First-principles data

Crystal & Symmetry & System & Functional & Remark & Result & experiment \\
\hline
Ni2Si & P4/nmm & - & r2SCAN+rVV10 & - & E$_{f}$ -0.5 eV per atom & Ni2Si (anti-PbCl2 type, low-temperature form, Pnma): formation enthalpy = -132 kJ/mol (298 K) \\
B4CO4 & - & (110) film, about 12 Å thick (on the ordered crystal's own axes) & HISS & - & electron affinity (EA) 2.1 eV & - \\
(10$\bar{1}$0) δ-Pd$_{2}$Al$_{3}$ surface & P$\bar{3}$m1 & 7.3 Å thick & HSE06 & - & work function 4.5 eV & - \\
(10$\bar{1}$1) Au$_{3}$SnBi$_{3}$ surface & R$\bar{3}$ & 13.6 Å thick & PBEsol & - & theoretical energy band gap 0.0 eV & - \\
KAsF6 & C2/m & (010) surface, 11.5 Å film & vdW-DF3-opt1 & - & theoretical energy band gap 5.7 eV & - \\
L12 TaRh$_{3}$ & - & Cu dopant on a Ta site, 1/8 substitution & HSE12 & - & near-Fermi-level density of states (DOS, window half-width ≈ 0.4 eV) 0.360 states/eV per atom & - \\
Ba8Bi5Se & I-4 & neutral Ba interstitial, 28-atom cell & r2SCAN & - & maximum displacement of a host atom from its unrelaxed position 0.453 Å & - \\
LaV$_{6}$Sn$_{6}$ & P6/mmm & - & BLYP & - & near-Fermi-level density of states (DOS, window half-width ≈ 0.4 eV) 0.682 states/eV per atom & - \\
PtTeCl$_{2}$ & P$\bar{1}$ & ultrathin sheet, 2-layer & rVV10 & doubtful & reciprocal of the direction-averaged inverse hole effective mass 2.055 m₀ & - \\
(001) WNiSi surface & Pnma & 10.4 Å thick & PBEsol & - & work function 4.6 eV & - \\
zinc-blende ZnS & F$\bar{4}$3m & - & HSE06 & - & theoretical largest E$_{g}$ near the Fermi energy 3.427 eV; theoretical gap between the highest occupied and lowest unoccupied levels 3.427 eV & band gap = 3.6 eV (β, 0 K) \\
TiSb3P & Pm & - & vdW-DF-cx & doubtful: it includes the strain energy of another functional's geometry & TiP$_{4}$–TiSb$_{4}$ mixing energy (Cmmm endmembers as reference) 38.42 meV/atom & - \\
TaB & Fm$\bar{3}$m & - & MS-PBEl & - & mean atomic volume 12 Å³ per atom & TaB (Cmcm): volume = 11.21 Å³/atom (diffraction) \\
rhombohedral Sb$_{2}$Te$_{3}$ & R$\bar{3}$m & - & HSE12 & - & theoretical largest E$_{g}$ near the Fermi energy 0.542 eV; theoretical gap between the highest occupied and lowest unoccupied levels 0.542 eV & band gap = 0.2 eV (layered quintuple-layer structure, scanning tunneling spectroscopy) \\
alpha-NiMoO$_{4}$ & - & Al dopant on a Ni site (site 1 of 2), 1/4 substitution & LDA+SOC & - & total magnetization of the cell 4.991 Bohr magnetons; highest spin moment of any atom 1.360 Bohr magnetons; maximum magnitude of the site-projected orbital moment 0.150 Bohr magnetons & - \\
La6PtZn5 & Cmmm & (100) surface, 7.8 Å film & r2SCAN+rVV10 & - & near-Fermi-level density of states (DOS, window half-width ≈ 0.2 eV) 0.867 states/eV per atom & - \\